Calculated properties

In2CaAs2 (No. 194) | r²SCAN+rVV10 | rigidity modulus 35 GPa | E-modulus 86 GPa
TcCl4 (Fdd2) | r²SCAN+rVV10 | average volume per atom 23 Å³ per atom; vs expt.: TcCl4 (Pbca): volume 24.14 Å³/atom (100 K, diffraction)
CdSeS (P213) | r2SCAN meta-GGA | magnetic moment per atom 0.0 μB/atom
CoNaAs (No. 129) | DFT (PBE) | volumetric mass density 4.87 g/cm³ | decomposition energy ΔEd (compound minus competing phases) 12 meV/atom | cohesive energy 3.35 eV atom⁻¹ | density of states at the Fermi level 0.67 per eV per atom
Li2UF7 (R3m) | r2SCAN meta-GGA | average volume per atom 20 Å³ per atom
Sn2SrAs2 (No. 166) | DFT (PBE) | volumetric mass density 5.49 g/cm³ | decomposition energy ΔEd (compound minus competing phases) -45 meV/atom | cohesive energy 3.33 eV atom⁻¹ | density of states at the Fermi level 0.03 per eV per atom
SnRb2O2F2 (No. 139) | r2SCAN meta-GGA | magnetic moment per atom 0.0 μB/atom
Ga2NiTa3Hf3 (No. 189) | r2SCAN meta-GGA | average volume per atom 18 Å³ per atom
VKRbO3 (No. 63) | r2SCAN meta-GGA | volumetric mass density 3.61 g/cm³ | cohesive energy 4.75 eV atom⁻¹
Zr2CeSi2H (No. 123) | DFT (PBE) | E_form -0.7 eV atom⁻¹
Ti2ClF7 (Cm) | r²SCAN+rVV10 | E_form -3.4 eV atom⁻¹
MnVTa (No. 38), double counting: fixed, kelvin: 600 | PBEsol+DMFT at 600 K with a fixed double counting | minimum of the magnetic-ion character at the VBM and at the CBM (DMFT, 0 if gapless or if the gap is set by a wide band) 0.0 % | mean persistent Mn moment (DMFT) 0.7 Bohr magnetons
Cs2CuRhI6 (Fm-3m) | HSE06 hybrid DFT | theoretical min. direct gap 0.46 eV
IrOs2Ta2Zr (No. 74) | r2SCAN meta-GGA | average volume per atom 17 Å³ per atom
CoFe3Y2 (No. 194) | DFT (PBEsol) | magnetic moment per atom 1.0 μB/atom
YMn2B2 (I4/mmm) | DFT (PBEsol) | largest atom-resolved magnetic moment 1.25 Bohr magnetons | magnetisation μ0M 0.00 T | unsigned degree of spin polarisation at EF 0.0 % | energy of the lowest non-ferromagnetic order relative to the ferromagnetic state -13 meV per magnetic atom